{"formula": "cubic MnAl(1 1 0) surface", "sg": "#221", "case": "t_film = 14.4 Å", "xc": "r2SCAN", "γ_surf [J m⁻²]": 1.46}
{"formula": "rhombohedral Ga2Al5As7", "sg": "#160", "case": "neutral antisite Al on the Ga sublattice (site 1 of 2), periodic cell with 42 atoms", "xc": "AM05", "theoretical max. energy gap near E_F [eV]": 1.296, "theoretical HOMO-LUMO energy gap ΔE_HL [eV]": 1.296}
{"formula": "hexagonal Sr3IrN3", "sg": "#176", "case": "neutral O interstitial, periodic cell with 28 atoms", "xc": "rMS-RPBEl", "near-Fermi-level density of states (DOS, window half-width ≈ 0.4 eV) [states/eV per atom]": 0.581}
{"formula": "monoclinic Ba5Sr2Ca5", "sg": "#12", "case": "Sr-site Sc, 1 out of 6", "xc": "PBEsol", "substitutional energy [eV]": 1.05}
{"formula": "monoclinic ordered SnSe1.5Te0.5", "sg": "#6", "case": "sheet, 1-layer", "xc": "r2SCAN+D3(BJ)", "theoretical energy gap [eV]": 0.28}
{"formula": "monoclinic ScBi3O6", "sg": "#14", "case": "neutral Bi vacancy (6-fold site), 40-atom host supercell, chemical potentials taken from the elemental phases", "xc": "r2SCAN", "defect formation energy [eV]": 3.23}
{"formula": "MgZr4Se8", "sg": "C2/m", "case": "I substituting for Se (site 1 of 3), 1 in 16", "xc": "r2SCAN", "length of lattice vector a [angstrom]": 13.13, "unit-cell edge length b [angstrom]": 7.567, "c-axis lattice parameter [angstrom]": 9.355, "average of the 4 shortest interatomic distances from the doping site [angstrom]": 3.062, "volumetric strain based on volume per atom [%]": 1.739}
{"formula": "tetragonal B4CO4", "sg": "#82", "xc": "LDA", "average electronic part of the relative permittivity": 3.780, "directionally averaged long-wavelength refractive index": 1.944, "optical birefringence (extraordinary minus ordinary)": 0.011}
{"formula": "SnPt2Se6", "case": "Pb substituting for Sn in a sheet, 1 in 4", "xc": "revTPSS", "ionization potential [eV]": 5.89}
{"formula": "orthorhombic Mg2Rh3In", "sg": "#65", "xc": "r2SCAN", "length of lattice vector a [angstrom]": 4.417, "unit-cell edge length b [angstrom]": 13.25, "c-axis lattice parameter [angstrom]": 3.145}
{"formula": "orthorhombic InGa2As3", "sg": "#25", "case": "Ga-site Al (site 2 of 3), 1 out of 8", "xc": "r2SCAN", "theoretical max. energy gap near E_F [eV]": 0.550, "theoretical HOMO-LUMO energy gap ΔE_HL [eV]": 0.550}
{"formula": "hexagonal LaAuSi", "sg": "#187", "case": "La-site Sr, 1 out of 8", "xc": "r2SCAN", "near-Fermi-level density of states (DOS, window half-width ≈ 0.4 eV) [states/eV per atom]": 0.550}
{"formula": "Sr2SbBr", "sg": "R-3m", "case": "neutral Sb vacancy, 28-atom cell, from the pure elements", "xc": "r2SCAN", "remark": "doubtful", "defect formation energy [eV]": 3.89}
{"formula": "orthorhombic Y6CoCu5(0 0 1) surface", "sg": "#71", "case": "t_film = 21.6 Å", "xc": "HSE06", "near-Fermi-level density of states (DOS, window half-width ≈ 0.2 eV) [states/eV per atom]": 0.601}
{"formula": "SrH2S2", "sg": "P-3m1", "case": "sheet, 4 layers", "xc": "r2SCAN+D4", "hole conductivity effective mass (directional harmonic mean) [m0]": 0.836}
{"formula": "Pb3CdSnTe5", "sg": "Cm", "case": "In substituting for Pb (site 2 of 3), 1 in 9", "xc": "PET-OMAD-S (machine-learned potential)", "substitutional energy [eV]": 0.19}
{"formula": "monoclinic Mg3GaAlN4", "sg": "#9", "case": "neutral Mg vacancy (site 3 of 3), periodic cell with 36 atoms", "xc": "r2SCAN", "average outward movement of the atoms coordinating the defect site [angstrom]": -0.042, "maximum change in position of a host atom [angstrom]": 0.372}
{"formula": "rhombohedral Ti2V2W3", "sg": "#166", "case": "neutral antisite vanadium on the W sublattice (8-fold site), 28-atom host supercell, chemical potentials taken from the elemental phases", "xc": "SOGGA", "remark": "doubtful: it includes the strain energy of another functional's geometry", "defect formation energy [eV]": 0.32}
{"formula": "tetragonal CsKS", "sg": "#129", "xc": "LDA", "remark": "doubtful: it includes the strain energy of another functional's geometry", "enthalpy of formation [eV/atom]": -1.17}
{"formula": "tetragonal ordered Cd0.5Hg0.5Se", "sg": "#122", "case": "Se-site Bi, 1 out of 16", "xc": "r2SCAN", "theoretical HOMO-LUMO energy gap ΔE_HL [eV]": 0.000}
{"formula": "tetragonal MgFeIr2", "sg": "#123", "case": "neutral antisite Fe on the Ir sublattice, 32-atom host supercell, chemical potentials taken from the elemental phases", "xc": "MS-B86bl", "remark": "doubtful: it includes the strain energy of another functional's geometry", "defect formation energy [eV]": 0.50}
{"formula": "Hf2AlSi2", "sg": "Immm", "case": "neutral Al vacancy, 30-atom cell", "xc": "optB88-vdW", "near-Fermi-level density of states (DOS, window half-width ≈ 0.4 eV) [states/eV per atom]": 0.347}
{"formula": "tetragonal ScTa2Ga4(1 0 1) surface", "sg": "#139", "case": "t_film = 12.6 Å", "xc": "r2SCAN-L", "near-Fermi-level density of states (DOS, window half-width ≈ 0.2 eV) [states/eV per atom]": 0.549}
{"formula": "monoclinic InAl2P2As", "sg": "#8", "case": "neutral P vacancy (next to 2 Al and 2 In), periodic cell with 36 atoms", "xc": "PBEsol", "theoretical max. energy gap near E_F [eV]": 0.930, "theoretical HOMO-LUMO energy gap ΔE_HL [eV]": 0.000}
{"formula": "triclinic Ga7P2As3Sb2", "sg": "#1", "case": "neutral As vacancy (site 3 of 3), 28-atom host supercell, chemical potentials taken from the elemental phases", "xc": "MACE-MPA-0 (machine-learned potential)", "defect formation energy [eV]": 2.48}
{"formula": "Au2AgIn", "sg": "I-4m2", "case": "(100) surface, 8.2 Å film", "xc": "PBEsol", "remark": "doubtful", "near-Fermi-level density of states (DOS, window half-width ≈ 0.2 eV) [states/eV per atom]": 0.367}
{"formula": "FeRh2Ge", "sg": "I4/mmm", "case": "(100) surface, 7.9 Å film", "xc": "WC", "net spin moment [μ_B/atom]": 0.96}
{"formula": "rhombohedral Ga2Al3N4P", "sg": "#160", "case": "N-site C (site 3 of 4), 1 out of 12", "xc": "r2SCAN-L", "remark": "doubtful: it includes the strain energy of another functional's geometry", "substitutional energy [eV]": 1.68}
{"formula": "tetragonal HfTaMn2(1 1 0) surface", "sg": "#123", "case": "t_film = 4.3 Å", "xc": "BEEF-vdW", "work function Φ [eV]": 4.34}
{"formula": "tetragonal AgCuAl2Te4", "sg": "#82", "case": "Te-site S, 1 out of 16", "xc": "HSE06", "substitutional energy [eV]": -0.54}
{"formula": "monoclinic InGaV2O8", "sg": "#3", "xc": "PBEsol+DMFT", "theoretical energy gap [eV]": 2.50}
{"formula": "tetragonal KTaN2", "sg": "#122", "xc": "HSE06", "theoretical max. energy gap near E_F [eV]": 3.688, "theoretical HOMO-LUMO energy gap ΔE_HL [eV]": 3.688, "experiment": "KTaN2 (Pbca): band gap 2.5 eV (powder, diffuse reflectance)"}